r2SCAN run on AcAgAs2 [P4/nmm] finished: E_f = -0.89 eV atom⁻¹
r2SCAN+U run on CuFeInO4 [Cm] finished: computed band gap Eg = 0.81 eV
r2SCAN+rVV10 run on Ba2BiO3I [R-3] finished: magnetic moment = 0.00 μB per atom
PBE run on NbMoC2 [R-3m] finished: G-modulus = 188 GPa, elastic modulus (E) = 470 GPa
AFQMC on cohesion (against r2SCAN) run on Cs2O [Fm-3m] finished: auxiliary-field quantum Monte Carlo correction to the cohesive energy = 0.08 eV atom⁻¹
r2SCAN+U run on LiMgVF7 [C222_1], element: Li finished: mean binding energy of the Li = 4.93 eV per atom, mean voltage for removing all the Li = 4.93 V, swelling with the Li, against the emptied crystal = 1.1 %, energy above rivals with all the Li removed = 45 meV per atom, mean voltage of taking out all its Li = 4.93 V
r2SCAN+rVV10 run on cubic K2SnCl6 [Fm-3m] finished: atomic volume = 26.8 Å³ per atom; vs experimental value: volume 27.64 Å³/atom (diffraction)
r2SCAN+rVV10 run on Cs3Ru4P5 [C2/m] finished: atomic volume = 24.1 Å³ per atom